## Sc3Pt2Al (Immm)
PET-OMat-S (machine-learned potential) results
bulk modulus B: 106 GPa

## ordered Al0.4Ga0.6P0.4As0.6 (Cm, No. 8)
HSE06 results
remark: doubtful: it includes the strain energy of another functional's geometry
E_mix (ref. Al5P2As3 and Ga5P2As3, both Imm2): 0.502 meV/atom

## Sb4S3Te3 (P2/m), sheet, 3 layers
LDA results
remark: doubtful: the cells may differ in a second way, such as a distortion that only some of them made, so their differences needn't come from the stated change
EA: 5.03 eV

## FeBi2F8(100) surface (C2/m, No. 12), film 9.3 angstroms in thickness
HSE06 results
E_vac − E_VBM: 4.64 eV

## RuIrCuAl (P4mm), Pd substituting for Cu, 1 in 8
HSE06 results
substitution energy E_sub: -0.66 eV

## Sc5GeSe5 (C2/m)
r2SCAN results
heat of formation: -1.81 eV atom⁻¹

## Ta3Mo5(100) surface (I4mm, No. 107), film 6.7 angstroms in thickness
PBEsol results
E_surf: 3.15 J/m^2

## Sr2Au5Al5 (Pmmm), Cu substituting for Au (next to 6 Al), 1 in 10
r2SCAN+SOC results
remark: doubtful: it includes the strain energy of another functional's geometry
substitution energy E_sub: 0.78 eV

## NbSn4S8Se2 (P-3m1, No. 164)
vdW-DF2 results
N(E) within ~0.4 eV of EF: 0.202 states/eV per atom

## Pt3Ga (I4/mcm, No. 140)
BEEF-vdW results
N(E) within ~0.4 eV of EF: 0.558 states/eV per atom

## Ca2Zn7Ga (P-4m2, No. 115), neutral point defect V_Ca, 30-site supercell, all Δμ = 0 relative to the elemental phases
HSE06 results
remark: doubtful: it includes the strain energy of another functional's geometry
E_f: 2.99 eV

## Rh4CoGa5 (P4/mmm), (110) surface, 8.4 Å film
PBEsol results
work function: 4.97 eV

## Cu4TlS3 (P4/mmm, No. 123)
r2SCAN results
lattice parameter a: 3.857 Å
cell length c: 9.413 Å
experiment: a = 3.864 Å (4 K, neutron powder diffraction)

## Au3Ag3In2(11-20) surface (P3m1, No. 156), film 4.4 angstroms in thickness
HSE06 results
work function: 4.45 eV

## HgZnS2 (Cm), (010) surface, 7.9 Å film
PBEsol results
calculated lowest direct band-gap energy E_dir: 1.364 eV

## UIr2Si2 (P4/nmm, No. 129)
HSE06 results
remark: not the ground state
N(E) within ~0.2 eV of EF: 0.325 states/eV per atom
spin polarization ratio near the Fermi energy: -18.57 %
maximum local spin moment: 2.041 μB
experiment: ordered moment 0.1 μB (CaBe2Ge2 type, for U, neutron diffraction)

## Y2RuFeSi2 (P-4m2, No. 115), point defect Pb_Si, sublattice concentration 1/8
PBEsol results
substitution energy E_sub: 2.08 eV

## MnPd5 (C2/m)
r2SCAN results
remark: not the ground state
D_calc: 10.88 g/cc
average nearest-neighbor distance: 2.757 Å
lattice parameter a: 4.779 Å
cell parameter along the b axis: 8.331 Å
cell length c: 4.774 Å
angle between the a and c axes of the conventional cell: 109.5 degrees

## TaTi2Sn2Se10 (C2/m, No. 12), freestanding sheet, thickness of 2 layers
r2SCAN+D3(BJ)-ATM results
work function: 5.50 eV

## ScNiSi3(100) surface (Cmmm, No. 65), film 5.7 angstroms in thickness
r2SCAN+rVV10 results
work function: 4.70 eV

## Zr2VTe6, neutral point defect Vac_Te (next to 3 Zr) in a sheet, calculated in a cell of 27 atoms
HISS results
maximum local spin moment: 2.040 μB

## Y2Nb2C3 (P-1, No. 2), neutral point defect Y_Nb, calculated in a cell of 35 atoms
HSE06 results
N(E) within ~0.4 eV of EF: 0.315 states/eV per atom

## wurtzite CdSe (P63mc)
HSE06 results
calculated maximum bandgap in the neighbourhood of the Fermi energy: 1.534 eV
calculated HOMO-LUMO gap: 1.534 eV
experiment: band gap 1.73 eV (wurtzite, at Γ)

## Ag2GeS3 (Cmc21, No. 36), point defect B_Ge, sublattice concentration 1/6
SevenNet-l3i5 (machine-learned potential) results
substitution energy E_sub: 0.57 eV

## Mg4IrPtSi2(11-20) surface (P-6m2, No. 187), film 10.5 angstroms in thickness
LDA results
remark: doubtful: it includes the strain energy of another functional's geometry
E_surf: 1.54 J/m^2

## Sc4GeO8(100) surface (C2/m, No. 12), film 10.1 angstroms in thickness
r2SCAN+D3(BJ) results
remark: doubtful: it includes the strain energy of another functional's geometry
E_surf: 1.47 J/m^2

## ordered SiSbTe0.5S2.5 (P1, No. 1)
HSEsol results
onset energy of strong light absorption (abs. coeff. 10/μm): 2.050 eV
reflectance at 589 nm: 39.42 %
refractive index at 589 nm: 4.309
extinction coefficient κ (λ = 589 nm): 0.519
refractive index at 193 nm: 1.802
extinction coefficient κ (λ = 193 nm): 1.792

## Cr5MnRh6 (Cmmm, No. 65)
SevenNet-l3i5 (machine-learned potential) results
remark: not the ground state; without LO-TO splitting
maximum zone-center phonon frequency (no LO-TO splitting): 249 cm^-1

## Sc4CuC2Sb (P-6m2), Ge substituting for Sb, 1 in 4
HSE06 results
remark: doubtful: the cells may differ in a second way, such as a distortion that only some of them made, so their differences needn't come from the stated change
substitution energy E_sub: 0.26 eV

## Sc2HfPd3Ge3 (Amm2, No. 38)
PET-MAD-S 1.6 (machine-learned potential) results
heat of formation: -0.94 eV atom⁻¹

## ordered In0.4Al0.6As0.8Sb0.2 (I-4m2, No. 119), neutral point defect Al_As (site 1 of 2), calculated in a cell of 30 atoms
r2SCAN results
remark: doubtful: the moment doesn't fit the electron count, so bands are partly filled on this k-mesh
total magnetization of the cell: 0.690 μB
maximum local spin moment: 0.089 μB

## SrAgAl2Si (Imm2), (100) surface, 8.4 Å film
r2SCAN+SOC results
N(E) within ~0.2 eV of EF: 0.398 states/eV per atom